Formula	Symmetry	Case	experiment	Functional	Remark	Highest phonon wavenumber at q = 0 (without LO–TO splitting) [cm-1]
Pb2MgSe2Te	Immm	-	-	SevenNet-0 (machine-learned potential)	without LO-TO splitting	177
LaFe2In2B	P4/mmm	-	-	PET-OMat-S (machine-learned potential)	without LO-TO splitting	459
cubic Zr3N4	-	+2% biaxial strain in the (001) plane, other dimensions held	-	r²SCAN	without LO-TO splitting	668
FrScO2	I-42d	-	-	PET-MAD-S 1.6+D3(BJ) (machine-learned potential)	without LO-TO splitting	776
gamma-FeSi2	-	+1% biaxial strain in the (111) plane	-	LDA	without LO-TO splitting	326
SrPt2Al9	P6/mmm	-	-	MACE-MPA-0 (machine-learned potential)	without LO-TO splitting	478
zinc-blende CdTe	F-43m	+4.5% uniaxial strain along [110]	unstrained CdTe (F-43m): highest zone-centre phonon = 141 cm⁻¹ (Raman scattering)	PBEsol	without LO-TO splitting	141
ordered Mg0.75Cd0.25Te	P-43m	at 4 GPa	-	r²SCAN	without LO-TO splitting	301
BeHgZnS3	P3m1	-	-	PBEsol	without LO-TO splitting	589
InB3As4	R3m	at 10 GPa	-	r²SCAN	without LO-TO splitting	740
zincblende MgS	-	-	MgS (Fm-3m): highest zone-centre phonon = 240 cm⁻¹ (infrared spectroscopy)	r²SCAN	without LO-TO splitting	339
Ba2ZnTe2F2	P-4m2	+1.12% shear strain between [001] and [100]	-	r²SCAN	without LO-TO splitting	259
CuRhPt2Al4	P4mm	-	-	PET-OMat-S (machine-learned potential)	without LO-TO splitting	359
TlHSnF6	P1	-	-	PBEsol	without LO-TO splitting	1595
K2MnCl4Br2	I4/mmm	-1.2% biaxial strain in the (001) plane	-	MACE-MPA-0 (machine-learned potential)	without LO-TO splitting	326
hcp Co	P63/mmc	-	-	r²SCAN	doubtful: the result may have an error that comes from the set-up or the analysis; without LO-TO splitting	121
Ta6C5	C2/m	-	-	PBEsol	without LO-TO splitting	732
Ta2VSi2Ge	Cmmm	-	-	MACE-MPA-0 (machine-learned potential)	without LO-TO splitting	412
BSi2As	I-42d	at 3 GPa	-	PBEsol	without LO-TO splitting	768
NaHf2N3	P-3m1	-0.5% biaxial strain in the (0001) plane	-	PET-MAD-S 1.6 (machine-learned potential)	without LO-TO splitting	634
V2MoAl	Ama2	-	-	PBEsol	without LO-TO splitting	364
TiO2(B)	C2/m	+1% uniaxial strain along [001]	TiO2 (C2/m): highest zone-centre phonon = 857 cm⁻¹ (nanostructure, Raman spectroscopy)	PBEsol	without LO-TO splitting	829
Y3PdZn3Si2	P-62m	-	-	PBEsol	without LO-TO splitting	315
Ca2TeH2	I4/mmm	-	-	PET-MAD-S 1.6 (machine-learned potential)	without LO-TO splitting	977